Computed values

Formula; Space group; Case; Theory; Remark; Result; expt.
iron cobalt nickel boride (Fe2CoNiB2); Fmm2; -; DFT-PBE; -; "electronic DOS in a window of about ±0.2 eV centered on the Fermi energy 0.982 states/eV per atom; spin polarization near the Fermi level -24.70 %; largest on-site spin moment 1.608 μ_B"; -
ordered Mg0.375Cd0.375Zn0.25S; C2/m; -; vdW-DF-cx; doubtful; conduction-band effective mass 0.26 m₀; -
sodium copper oxide (Na3CuO3); P4_2/mnm; biaxial ε∥ = -0.75%, (110) plane; DFT (LDA); doubtful; conduction-band effective mass 2.18 m₀; -
HfTi3N4; R-3m; +2% uniaxial strain along [0001], other dimensions held; optB86b-vdW; -; calculated bandgap energy 0.00 eV; -
cubic SrTiO3; Pm-3m; -1% uniaxial strain along [001]; GW (G0W0@PBE); -; calculated bandgap energy 3.30 eV; unstrained SrTiO3 (Pm-3m): band gap = 3.2 eV (298 K)
ordered In1.25Ga0.75O3; P1; biaxial ε∥ = -1%, (001) plane; DFT-PBE; -; V/N 11.5 Å³ per atom; -
barium aluminum arsenide (Ba3AlAs3); Cmce; -; MACE-MPA-0 (machine-learned potential); -; V/N 33.1 Å³ per atom; volume = 32.33 Å³/atom (200 K, diffraction)
PNbO4; Cmmm; -; DFT-r2SCAN; -; ΔHf -2.16 eV per atom; -
KCrAs2S7; C2; biaxial ε∥ = +2.4%, (001) plane; mBJ; -; largest on-site spin moment 2.694 μ_B; -
lutetium vanadium carbide (Lu3V3C5); P6_3/mmc; -; DFT-PBE; -; total magnetic moment per atom 0.00 μB/atom; -
ruthenium mercury carbide (Ru3HgC); Pm-3m; -1% strain applied along the [110] axis; DFT-r2SCAN; doubtful; "spin polarization near the Fermi level -9.54 %; largest on-site spin moment 0.756 μ_B"; -
hafnium tungsten oxide (HfWO5); I4mm; -; CHGNet 0.3.0 (machine-learned potential); -; V/N 19.5 Å³ per atom; -
Co2Ni2VSi3; Pm; -; SevenNet-l3i5 (machine-learned potential); -; lowest zone-center optical phonon frequency (negative if imaginary) 82.02 cm^-1; -
ZrCr2Nb2N5; Imm2; -; DFT-PBE; "not the ground state; doubtful: differences from other cells or methods may come from unequal k-meshes, smearings or other settings"; largest on-site spin moment 2.178 μ_B; -
InGaTe2; I222; -; DFT-r2SCAN; doubtful: it includes the strain energy of another functional's geometry; ΔHf -0.30 eV per atom; -
titanium vanadium oxide (TiV3O8); P2/m; -2.25% biaxial strain in (001), no Poisson relaxation; DFT-PBEsol; -; "average nearest-neighbour interatomic distance 1.878 Å; shortest V–X distance (X in the first shell) 1.857 Å; maximum first-shell bond length around vanadium 1.921 Å"; -